Calculations on Pb3Si2C3 (Fmm2) with LDA (remark: without LO-TO splitting) yield a highest phonon wavenumber at q = 0 (without LO–TO splitting) of 940 cm^-1.

With r2SCAN, we obtain for CuAu2 intermetallic (C2/m) (remark: without LO-TO splitting) a highest phonon wavenumber at q = 0 (without LO–TO splitting) of 168 cm^-1.

With PBEsol, we obtain for cesium lithium thorium oxide (Cs2Li2ThO4) (C2/m) (using the Rb2Li2ThO4 cell parameters) (remark: without LO-TO splitting) a highest phonon wavenumber at q = 0 (without LO–TO splitting) of 572 cm^-1.

Calculations on Ni6AlSi (P4/mmm) with r2SCAN (remark: without LO-TO splitting) yield a highest phonon wavenumber at q = 0 (without LO–TO splitting) of 346 cm^-1.

With PBEsol, we obtain for Cu2CdSnS2Te2 (Fmm2) (under an applied pressure of 0.5 GPa) (remark: without LO-TO splitting) a highest phonon wavenumber at q = 0 (without LO–TO splitting) of 290 cm^-1.

With r2SCAN, we obtain for NbMoSi4 (C2/m) (remark: without LO-TO splitting) a highest phonon wavenumber at q = 0 (without LO–TO splitting) of 394 cm^-1.

With PBEsol, we obtain for TaRh2Al intermetallic (P4/mmm) (remark: without LO-TO splitting) a highest phonon wavenumber at q = 0 (without LO–TO splitting) of 339 cm^-1.

With MACE-MPA-0 (machine-learned potential), we obtain for gupeiite (triiron silicide) (-2.4% uniaxial strain parallel to [110]) (remark: without LO-TO splitting) a highest phonon wavenumber at q = 0 (without LO–TO splitting) of 312 cm^-1.

Calculations on barium nickel oxide (BaNi3O4) (Cmmm) (using the BaCu3O4 cell parameters) with r2SCAN (remark: doubtful: the run may have ended in a false, metastable or unconverged electronic or spin state; without LO-TO splitting) yield a highest phonon wavenumber at q = 0 (without LO–TO splitting) of 582 cm^-1.

Calculations on CaMgGa3 intermetallic (I-4m2) with HSE12 (remark: without LO-TO splitting) yield a highest phonon wavenumber at q = 0 (without LO–TO splitting) of 262 cm^-1.

Calculations on L12 NbCo3 with HSE06 (remark: without LO-TO splitting) yield a highest phonon wavenumber at q = 0 (without LO–TO splitting) of 303 cm^-1.

With PET-OMAD-S (machine-learned potential), we obtain for thallium gallium aluminum antimonide (Tl2Ga2AlSb5) (R3m) (remark: without LO-TO splitting) a highest phonon wavenumber at q = 0 (without LO–TO splitting) of 302 cm^-1.

With r2SCAN, we obtain for Ti4RuPd (P4/mmm) (-2% biaxial strain in the (001) plane) (remark: without LO-TO splitting) a highest phonon wavenumber at q = 0 (without LO–TO splitting) of 333 cm^-1.

Calculations on alpha-titanium (+1% uniaxial strain parallel to [11-20]) with AM05 (remark: without LO-TO splitting) yield a highest phonon wavenumber at q = 0 (without LO–TO splitting) of 196 cm^-1.

Calculations on beryllium mercury sulfide (BeHg3S4) (I-42m) (-0.5% (001) biaxial strain) with r2SCAN (remark: without LO-TO splitting) yield a highest phonon wavenumber at q = 0 (without LO–TO splitting) of 494 cm^-1.

Calculations on strontium palladium antimonide (SrPdSb) (P-6m2) (+1% uniaxial strain parallel to [1-100]) with PET-OMAD-S (machine-learned potential) (remark: without LO-TO splitting) yield a highest phonon wavenumber at q = 0 (without LO–TO splitting) of 193 cm^-1.

With LDA, we obtain for potassium calcium bismuth arsenide (K2Ca2BiAs) (P4mm) (remark: without LO-TO splitting) a highest phonon wavenumber at q = 0 (without LO–TO splitting) of 219 cm^-1.

With r2SCAN, we obtain for cadmium zinc selenide (CdZn3Se4) (Pm) (remark: without LO-TO splitting) a highest phonon wavenumber at q = 0 (without LO–TO splitting) of 224 cm^-1.

Calculations on cubic zinc sulfide with r²SCAN+D3(BJ)-ATM (remark: without LO-TO splitting) yield a highest phonon wavenumber at q = 0 (without LO–TO splitting) of 279 cm^-1. Experimentally, it has a highest zone-centre phonon of 276.9 cm⁻¹ (inelastic neutron scattering at room temperature).

With PET-OMat-S (machine-learned potential), we obtain for Mn2FeB2 (Cmmm) (remark: without LO-TO splitting) a highest phonon wavenumber at q = 0 (without LO–TO splitting) of 819 cm^-1.

Calculations on cadmium pyroantimonate (C2/m) with HSE06 (remark: without LO-TO splitting) yield a highest phonon wavenumber at q = 0 (without LO–TO splitting) of 868 cm^-1.

With MACE-MPA-0 (machine-learned potential), we obtain for Mg3Y2Mn intermetallic (P4/mmm) (remark: without LO-TO splitting) a highest phonon wavenumber at q = 0 (without LO–TO splitting) of 209 cm^-1.

Calculations on strontium silver gallium germanide (SrAgGaGe2) (I-4m2) with PET-MAD-S 1.6 (machine-learned potential) (remark: without LO-TO splitting) yield a highest phonon wavenumber at q = 0 (without LO–TO splitting) of 218 cm^-1.

With PBEsol, we obtain for AlGa2NAs2 (Imm2) (remark: without LO-TO splitting) a highest phonon wavenumber at q = 0 (without LO–TO splitting) of 486 cm^-1.

Calculations on Ba3Mg2As4 (C2/m) (at 1.5 GPa) with r2SCAN (remark: without LO-TO splitting) yield a highest phonon wavenumber at q = 0 (without LO–TO splitting) of 280 cm^-1.

With HSE06, we obtain for AgCuAl intermetallic (Fmmm) (remark: without LO-TO splitting) a highest phonon wavenumber at q = 0 (without LO–TO splitting) of 310 cm^-1.

Calculations on orthorhombic tridymite (silica) (C222_1) (-3% uniaxial strain parallel to [001]) with r2SCAN (remark: without LO-TO splitting) yield a highest phonon wavenumber at q = 0 (without LO–TO splitting) of 1268 cm^-1. In the lab, unstrained SiO2 (rutile (stishovite), P42/mnm) shows a highest zone-centre phonon of 967 cm⁻¹ (Raman scattering).

With HSE06+D3(BJ), we obtain for As4Se5 (P21/m) (at 3 GPa) (remark: without LO-TO splitting) a highest phonon wavenumber at q = 0 (without LO–TO splitting) of 278 cm^-1.

Calculations on lead dioxide (C2/m) (under an applied pressure of 3 GPa) with r2SCAN (remark: without LO-TO splitting) yield a highest phonon wavenumber at q = 0 (without LO–TO splitting) of 657 cm^-1. In the lab, PbO2 (P42/mnm) at ambient pressure shows a highest zone-centre phonon of 653 cm⁻¹ (Raman).

With PBEsol+U, we obtain for copper nitride (Pm-3m) (remark: without LO-TO splitting) a highest phonon wavenumber at q = 0 (without LO–TO splitting) of 678 cm^-1. When Cu3N (cubic anti-ReO3, Pm-3m) is measured, the highest zone-centre phonon is 629.1 cm⁻¹ (film, FTIR reflectivity and transmissivity).

With HSE06, we obtain for cesium sodium mercury phosphide (Cs2Na2HgP2) (R-3m) (remark: without LO-TO splitting) a highest phonon wavenumber at q = 0 (without LO–TO splitting) of 338 cm^-1.

Calculations on magnesium tin oxide (Mg6SnO8) (Fm-3m) with r2SCAN (remark: without LO-TO splitting) yield a highest phonon wavenumber at q = 0 (without LO–TO splitting) of 637 cm^-1.